{"compound": "MgAl2O4 spinel", "space_group": "Fd-3m", "method": "PBE+D3", "enthalpy of formation [eV per atom]": -3.0, "experimental value": "formation enthalpy = -2306.2 kJ/mol (298 K)"}
{"compound": "silver pyrovanadate", "space_group": "Pbca", "method": "PBE+U", "remark": "it relaxed far from the starting structure", "enthalpy of formation [eV per atom]": -1.4}
{"compound": "demicheleite-(I) (bismuth sulfoiodide)", "space_group": "Pnma", "method": "optB88-vdW", "enthalpy of formation [eV per atom]": -0.5, "experimental value": "formation enthalpy = -121.7 kJ/mol (powder, 298 K, EMF of concentration cells)"}
{"compound": "MnP-type palladium monogermanide", "method": "r2SCAN+rVV10", "enthalpy of formation [eV per atom]": -0.4}
{"compound": "pyrite-type osmium disulfide", "space_group": "Pa3̄", "method": "r2SCAN0", "enthalpy of formation [eV per atom]": -0.6, "experimental value": "formation enthalpy = -0.5075 eV/atom (cubic, 298 K)"}
{"compound": "BaFeSi4O10", "space_group": "P4/ncc", "method": "DFT (LDA)", "enthalpy of formation [eV per atom]": -2.9}
{"compound": "Sc5Ga3", "space_group": "P63/mcm", "method": "optB86b-vdW", "enthalpy of formation [eV per atom]": -0.5, "experimental value": "formation enthalpy = -475.2 kJ/mol (powder, 298 K, direct synthesis calorimetry)"}
{"compound": "orthorhombic barium orthosilicate", "method": "DFT-HSE06", "enthalpy of formation [eV per atom]": -3.1, "experimental value": "formation enthalpy = -2284.9 kJ/mol (298 K)"}